Calculated properties

compound  space group  system  theory  result  experiment
ordered Ge1.5Si1.5N4  Pm  S_N (site 1 of 8), substitution level 1/16  DFT (PBE)  lattice parameter along the a axis 8.044 Å; unit cell dimension b 3.039 Å; cell parameter along the c axis 8.141 Å; average distance from the dopant site to its 3 nearest neighbors 2.187 Å; change in average atomic volume 6.134 %  -
ordered W0.6Mo0.4  -  (100) surface slab, parent-cubic {211} orientation, with a thickness of about 13 Å  DFT (PBE)  lattice parameter along the a axis 2.747 Å; unit cell dimension b 4.486 Å; mean distance to the closest neighbouring atom 2.645 Å; thickness t measured between outermost atomic centres 11.30 Å  -
rubidium hexafluoronickelate(IV) (Rb2NiF6)  Fm-3m  O_F, 16.7% O-doped  DFT (PBEsol)  lattice parameter along the a axis 8.404 Å; average nearest-neighbor distance at the doped site 1.729 Å; change in average atomic volume -0.235 %  -
rock-salt SrO  Fm-3m  -  DFT (PBEsol)  lattice parameter along the a axis 5.123 Å  a = 4.931 Å (diffraction)
InSbTe3  -  Cl substituting for Te (next to 3 In and 3 Sb) in a sheet, 1 in 12  DFT (PBE)  lattice parameter along the a axis 4.320 Å; unit cell dimension b 7.401 Å; thickness t measured between outermost atomic centres 7.335 Å; average distance from the dopant site to its 6 nearest neighbors 3.229 Å; per-atom area change ΔA/A_0 0.198 %  -
ordered Mg0.5Zn0.5O  P4/mmm  -1.5% biaxial strain in the (001) plane  DFT (PBEsol)  lattice parameter along the a axis 2.959 Å; cell parameter along the c axis 4.296 Å  -
Cu2Ni  Fmmm  -  DFT (PBEsol)  lattice parameter along the a axis 3.531 Å; unit cell dimension b 3.531 Å; cell parameter along the c axis 10.61 Å; ρ 9.326 g/cm³; mean distance to the closest neighbouring atom 2.482 Å; mean interatomic distance between copper and its 12 nearest neighbouring atoms 2.504 Å  -
2H-WSSe  -  Cl_S, substitution level 1/8  r2SCAN+D3(BJ)  lattice parameter along the a axis 3.232 Å; cell parameter along the c axis 12.72 Å; average distance from the dopant site to its 3 nearest neighbors 2.525 Å; change in average atomic volume 0.083 %  -